1. Ta2CS (space group R-3m), -3.6% biaxial strain in the (10-10) plane: PBE volume 13.2 Å³/atom
2. TiVSi (space group R3m): PBEsol volume 15.3 Å³/atom
3. SrCaRu₂O₆ (space group No. 121): MACE-MPA-0 (machine-learned potential) volume 12.2 Å³/atom
4. HfTi₃O₈ (space group No. 65): SevenNet-l3i5 (machine-learned potential) volume 11.2 Å³/atom
5. ZrSi₅C₆ (space group No. 156): PBE volume 11.4 Å³/atom
6. Ti₂NbTaSi₄ (space group No. 47): PBE volume 15.3 Å³/atom
7. Ta₃NbSe₁₆I₂ (space group No. 22), -2% uniaxial strain along [001]: PBEsol volume 25.5 Å³/atom
8. Te₂MoO₉ (space group No. 164): PBEsol volume 13.5 Å³/atom
9. CoPtAl₂ (space group No. 123), +2% biaxial strain in the (001) plane: CHGNet 0.3.0 (machine-learned potential) volume 13.3 Å³/atom
10. beta-V₂H (space group No. 12), +1% biaxial strain in the (001) plane: PBEsol volume 9.4 Å³/atom
11. HfZrTiN₃ (space group No. 44), +1.6% uniaxial strain along [100]: r²SCAN volume 11.2 Å³/atom
12. Cu₃In₂GaSe₆ (space group No. 115), -1% biaxial strain in the (001) plane: PBEsol volume 23.1 Å³/atom
13. paraelectric LiNbO₃: SevenNet-0 (machine-learned potential) volume 11.2 Å³/atom; vs measured: volume = 10.29 Å³/atom (diffraction)
14. BaSrTi₂O₆ (space group No. 123), +2.4% biaxial strain in the (100) plane: PBEsol volume 12.6 Å³/atom
15. AlPO4 (space group I-4): LDA volume 13.4 Å³/atom; vs measured: volume = 12.94 Å³/atom (diffraction)
16. Ti₂AgN₂ (space group No. 99), at 10 GPa: PBEsol volume 13.7 Å³/atom
17. YNbO4 (space group P2/c), started as P2/c: PBEsol volume 12.0 Å³/atom; vs measured: YNbO4 (C2/c): volume = 12.22 Å³/atom (diffraction)
18. LaH₂F (space group No. 191), -2% uniaxial strain along [11-20]: WC volume 16.9 Å³/atom
19. Lu₂FeO₄ (space group No. 64): PBE+U volume 12.6 Å³/atom
20. BiGa₃Se₂Te₄ (space group No. 160): rev-vdW-DF2 volume 26.8 Å³/atom
21. WReS2Se2 (space group P-6m2): rev-vdW-DF2 volume 19.5 Å³/atom
22. SnSSe (space group No. 160): r2SCAN+D3(BJ) volume 23.9 Å³/atom
23. Lu₄PtAuAg₂ (space group No. 166): PBEsol volume 20.6 Å³/atom
24. σ-Ta2Al (space group P42/mnm), -1% uniaxial strain along [110]: EAM (force field) volume 18.1 Å³/atom